Simulation summary

With r2SCAN, we obtain for monoclinic Al1 Mo2 W1 in P2/m, #10 ((100) plane strained biaxially by -0.8%) a length of lattice vector a of 2.725 Å, a b lattice parameter of 4.363 Å, a unit cell dimension c of 5.271 Å, a ρ_calc of 10.88 g/cm^3, a nearest-neighbor distance averaged over all atoms of 2.660 Å and a shortest W nearest-neighbour distance of 2.689 Å.
Calculations on tetragonal Ge3 S1 Se2 in I4/mmm, #139 with PBEsol yield a length of lattice vector a of 3.886 Å, a unit cell dimension c of 16.46 Å, a ρ_calc of 5.449 g/cm^3 and a nearest-neighbor distance averaged over all atoms of 2.703 Å.
Calculations on cubic perovskite SrTiO₃ (P = 5 GPa) with PBE yield a length of lattice vector a of 3.906 Å, a ρ_calc of 5.111 g/cm^3, a nearest-neighbor distance averaged over all atoms of 2.115 Å and an average distance from the Ti site to its 6 nearest neighbors of 1.953 Å. Experimentally, SrTiO3 (Pm-3m) at ambient pressure has a density of 5.122 g/cm³ (293 K). Experimentally, SrTiO3 (perovskite, Pm-3m) at ambient pressure has a = 3.905 Å (298 K).
With PBE, we obtain for orthorhombic Co1 Mn1 Ni2 in Pmmm, #47 (-0.75% uniaxial deformation along [010]) a length of lattice vector a of 2.565 Å, a b lattice parameter of 3.522 Å, a unit cell dimension c of 5.068 Å, a ρ_calc of 8.390 g/cm^3, a nearest-neighbor distance averaged over all atoms of 2.484 Å and a shortest Co nearest-neighbour distance of 2.500 Å.
Calculations on tetragonal H6 K1 Te1 Tl1 in P4₂/mmc, #131 (P = 3 GPa) with LDA yield a length of lattice vector a of 5.515 Å, a unit cell dimension c of 7.758 Å, a ρ_calc of 5.307 g/cm^3, a nearest-neighbor distance averaged over all atoms of 2.141 Å and an average first-shell bond length around the H site of 1.976 Å.
With PBE, we obtain for an ultrathin sheet of Br1 O1 V1 (uniaxial strain of +2% parallel to the shortest primitive vector) a length of lattice vector a of 3.510 Å, a b lattice parameter of 3.769 Å, a nearest-neighbor distance averaged over all atoms of 2.148 Å, a thickness between the outermost atoms of 5.414 Å, a shortest V nearest-neighbour distance of 1.957 Å and a longest V–neighbour distance in the first coordination sphere of 2.150 Å.
With PBEsol, we obtain for beta-AgBiSe₂ (+2.4% uniaxial deformation along [112̄0]) a length of lattice vector a of 4.140 Å, a unit cell dimension c of 19.04 Å, a ρ_calc of 8.250 g/cm^3, a nearest-neighbor distance averaged over all atoms of 2.826 Å, a shortest Se nearest-neighbour distance of 2.785 Å and a longest Se–neighbour distance in the first coordination sphere of 2.961 Å. Experimentally, unstrained AgBiSe2 (P-3m1) has a density of 7.95 g/cm³ (300 K, X-ray density). Experimentally, unstrained AgBiSe2 (R-3m) has a = 4.165, c = 19.793 Å (diffraction).
With PBEsol, we obtain for simple cubic Si ((111) plane strained biaxially by +2%) a length of lattice vector a of 2.523 Å, a ρ_calc of 2.909 g/cm^3, a nearest-neighbor distance averaged over all atoms of 2.523 Å, a shortest Si nearest-neighbour distance of 2.523 Å, a longest Si–neighbour distance in the first coordination sphere of 2.523 Å and an ε⊥ (normal to the (111) plane) of -3.135 %. Experiment gives unstrained Si (Fd-3m) a density of 2.33 g/cm³ (bulk).
With PBEsol, we obtain for CoNiSi2 in Pmc21 a length of lattice vector a of 3.107 Å, a b lattice parameter of 5.750 Å, a unit cell dimension c of 5.190 Å, a ρ_calc of 6.224 g/cm^3 and a nearest-neighbor distance averaged over all atoms of 2.256 Å.
With r2SCAN, we obtain for Re2AgGa in P4/mmm (at 8 GPa) a length of lattice vector a of 2.954 Å, a ρ_calc of 15.80 g/cm^3, a nearest-neighbor distance averaged over all atoms of 2.611 Å, a shortest Ga nearest-neighbour distance of 2.553 Å, a longest Ga–neighbour distance in the first coordination sphere of 2.553 Å and a relative volume variation of -3.292 %.
With PBE, we obtain for trigonal Al2 Ga3 In1 N6 in P3m1, #156 a length of lattice vector a of 3.241 Å, a unit cell dimension c of 15.90 Å, a ρ_calc of 5.302 g/cm^3 and a nearest-neighbor distance averaged over all atoms of 1.953 Å.
With PBE, we obtain for hexagonal Ge1 Pd1 Ti1 in P6̄2m, #189 ((0001) plane strained biaxially by -0.5%) a length of lattice vector a of 6.616 Å, a unit cell dimension c of 3.750 Å, a ρ_calc of 7.950 g/cm^3, a nearest-neighbor distance averaged over all atoms of 2.576 Å, a shortest Pd nearest-neighbour distance of 2.489 Å and a longest Pd–neighbour distance in the first coordination sphere of 2.539 Å. Experimentally, unstrained Ge1 Pd1 Ti1 (P-62m) has a = 6.603, c = 3.7 Å (293 K, diffraction).